Simulation summary

Within r2SCAN meta-GGA, orthorhombic ordered Cd0.75Zn0.25S0.75Te0.25 (Amm2, No. 38) is found to have an atomic volume of 21.6 Å³ per atom.

tetragonal Rb2TeO2F4 (I4/m, No. 87) (-2.25% uniaxial strain parallel to [100]) was studied in evGW@r2SCAN, where its strong-absorption edge at α = 10 × 10⁴ cm⁻¹ equals 9.415 eV, its reflectivity at 589 nm equals 2.902 %, its refractive index at 589 nm equals 1.411, its extinction coefficient at 589 nm equals 0.000, its refractive index at 193 nm equals 1.470 and its extinction coefficient at 193 nm equals 0.000.

monoclinic Ti2Hf2O7 (C2/m, No. 12) was studied in r2SCAN meta-GGA, where its atomic volume equals 13.9 Å³ per atom.

hexagonal ordered AlTe0.5Se0.5 (P63mc, No. 186) was studied in r2SCAN+D3(BJ), where its E_form equals -0.59 eV per atom.

Within PET-OMat-S (machine-learned potential), tetragonal PdNi3 (I4/mmm, No. 139) is found to have a lowest ω_opt(Γ) (< 0 if imaginary) of 115.2 cm⁻¹.

Within r2SCAN meta-GGA, monoclinic Cd3S2Te (Cm, No. 8) (ordered variant in Imm2) is found to have an atomic volume of 28.4 Å³ per atom.

Rb2InBiI6 (R3) was studied in HSE12s, where its computed minimum direct band gap equals 1.565 eV.

tetragonal RbMnSb (P4/nmm, No. 129) was studied in evGW@r2SCAN, where its computed bandgap equals 1.47 eV.

tetragonal Sc2BC2 (I4/mmm, No. 139) ((001) plane strained biaxially by +1.5%, remaining dimensions unchanged) was studied in DFT (PBEsol), where its N(E) within ~0.2 eV of EF equals 0.379 states/eV per atom, its total energy per atom referenced to zero strain equals 5.754 meV per atom and its average in-plane stress (tensile positive) equals 5.253 GPa.

Within MACE-MPA-0+D3(BJ) (machine-learned potential), monoclinic C7H8N4Te (P21, No. 4) ((010) biaxial strain, ε = -2%) is found to have a total energy per atom referenced to zero strain of 0.781 meV per atom and an average in-plane stress (tensile positive) of -0.537 GPa.

Within r2SCAN meta-GGA, tetragonal ordered Cs0.5K1.5S (P-4m2, No. 115) (same cell size and shape as CsRb3S2) is found to have an orientationally averaged effective hole mass (harmonic average) of 2.700 m₀, a G_Hill of 5.23 GPa, a modulus of elasticity (Hill average) of 13.65 GPa, a second-order elastic constant C11 of 19.86 GPa and a second-order elastic constant C12 of 10.33 GPa.

Within vdW-DF-cx, monoclinic Ti8CdCu3 (C2/m, No. 12) is found to have a N(E) within ~0.4 eV of EF of 0.893 states/eV per atom.

Within r2SCAN meta-GGA, tetragonal InGa2 (I4/mmm, No. 139) ((001) biaxial strain, ε = +3%) (remark: doubtful: the k-mesh, or the interpolation on it, may be too coarse) is found to have an atomic volume of 21.6 Å³ per atom.

orthorhombic ZrSe3 (Cmcm, No. 63) (pressurized to 1 GPa) was studied in GFN1-xTB (tight binding), where its N(E) within ~0.2 eV of EF equals 0.504 states/eV per atom.

Within BEEF-vdW, orthorhombic Al3Mo5 (Imm2, No. 44) is found to have an atomic volume of 15.5 Å³ per atom.

Within BEEF-vdW, cubic CrIr3 (Pm-3m, No. 221) is found to have a N(E) within ~0.2 eV of EF of 0.751 states/eV per atom, a Fermi-surface average of vF of 5.442 10⁵ m/s, a spin polarization near the Fermi level of 43.23 %, a G_Hill of 207.4 GPa, a modulus of elasticity (Hill average) of 503.5 GPa and a second-order elastic constant C11 of 499.1 GPa.

tetragonal Pr2Zr2O5S2 (I4/mmm, No. 139) ((001) biaxial strain, ε = +3%) was studied in DFT (PBEsol), where its relative change in the (001) interplanar spacing equals -2.570 %.

Pt7AlGe2 (I4/mmm) was studied in DFT (PBEsol), where its N(E) within ~0.2 eV of EF equals 0.449 states/eV per atom.

Within HSE06 hybrid DFT, trigonal Ca3Mg6BiSb2As3 (P31m, No. 157) is found to have an atomic volume of 26.1 Å³ per atom.

Within PET-OMat-S (machine-learned potential), Hf2CoPd9 (P4/mmm) is found to have a second-order elastic constant C44 of 100.4 GPa, a Poisson's ratio (Voigt–Reuss–Hill average) of 0.304, an isotropic aggregate VP of 4.648 km s⁻¹, a polycrystalline shear wave velocity of 2.468 km s⁻¹ and a Debye temperature (elastic) of 328.6 K.

Ca2HfSe4 (I4/mmm) was studied in r2SCAN meta-GGA, where its atomic volume equals 27.9 Å³ per atom.

Within r2SCAN-L, rhombohedral Y2CoWO6 (R-3, No. 148) (in the ferromagnetic phase) is found to have a max. atomic spin moment ms of 1.910 μB.

Experimentally, CO2 (Pa-3) at ambient pressure has a volume of 14.82 Å³/atom (150 K, diffraction). tetragonal CO2 (P42/mnm, No. 136) (pressurized to 4 GPa) was studied in HSE06+D3, where its atomic volume equals 11.8 Å³ per atom.

tetragonal Sr2CoPd3Ga4 (P-4m2, No. 115) was studied in r2SCAN meta-GGA, where its E_form equals -0.61 eV per atom.